crystal & symmetry & case & theory & remark & highest Γ-point phonon frequency [cm^-1] & measured \\
\hline
orthorhombic BaMgSe$_2$ & Cmcm & - & SevenNet-l3i5 (machine-learned potential) & without LO-TO splitting & 295 & - \\
hexagonal hafnium diboride & - & under uniaxial strain of +1% in the [1-100] direction & PBEsol & without LO-TO splitting & 814 & - \\
Ga5P3Sb2 & R3m & - & r²SCAN & without LO-TO splitting & 364 & - \\
cubic LiZnP (lithium zinc phosphide) & F-43m & - & PBEsol & without LO-TO splitting & 379 & highest zone-centre phonon = 363 cm⁻¹ (Raman scattering) \\